DFT results

At the HSE06 level, Pd3Ni4 intermetallic (Imm2, orthorhombic) (NSP calculation) shows a calculated band gap of 0.00 eV.
At the r2SCAN level, Co2Ni intermetallic (Pnma, orthorhombic) shows a net moment of 1.43 μB/atom.
In experiments on C5H4O3 (P21/c) at ambient pressure, the volume is 9.97 Å³/atom (120 K, diffraction). According to HSE06+D3, C5H4O3 (P21/c, monoclinic) (under 6 GPa pressure) has a volume of 7.9 Å³/atom.
According to LDA, As4GeS8 (F-43m) has a volume of 21.4 Å³/atom.
According to PBEsol, InAl4PAs4 (Imm2, orthorhombic) has an energy of formation of -0.40 eV/atom.
According to OFR2, Na2PdSe2 (sodium palladium selenide) (Cmc21, orthorhombic) has a volume of 21.9 Å³/atom.
At the PBEsol level, FeIn3 (P42/mnm) (remark: without LO-TO splitting) shows a top optical phonon of 266 cm-1.
According to optB88-vdW, 1T-platinum disulphide (remark: doubtful) has a hole mass (harmonic mean over directions) of 0.900 m_e.
At the evGW0@r²SCAN level, C3HClS3 (P21/c, monoclinic) shows a calculated band gap of 4.23 eV.
According to r2SCAN, LaZr2Sn intermetallic (Cmcm, orthorhombic) has a lattice constant a of 4.501 Å, a lattice constant b of 22.16 Å, a lattice constant c of 4.512 Å, a density of 6.494 g/cm³ and a mean distance to the nearest neighbour of 3.190 Å.
When Se (P21/c) is measured, the volume is 30.13 Å³/atom (diffraction). At the rev-vdW-DF2 level, elemental selenium (P21, monoclinic) (remark: doubtful) shows a volume of 27.0 Å³/atom.
According to OFR2, HfNbInC (hafnium niobium indium carbide) (P-3m1, trigonal) has a density of states within about 0.2 eV of the Fermi level of 0.292 states/eV per atom.
At the PBEsol level, Y2W intermetallic (I4/mmm, tetragonal) shows a volume of 25.3 Å³/atom.
According to GLLB-SC, C14H12N2O4 (P-1, triclinic) (remark: doubtful) has a hole mass (harmonic mean over directions) of 4.598 m_e.
According to LAK, Ti2PtNiSi2 (titanium platinum nickel silicide) (R3m, rhombohedral) (+1.2% strain applied along the [11-20] axis) has a calculated smallest direct gap of 1.433 eV.
According to HSE06+BSE, BaHfSb2O8 (C2/m, monoclinic) has a binding energy of the lowest direct exciton of 1.322 eV, an energy of the lowest bright exciton of 3.087 eV and a refractive index at 589 nm with excitons of 1.919.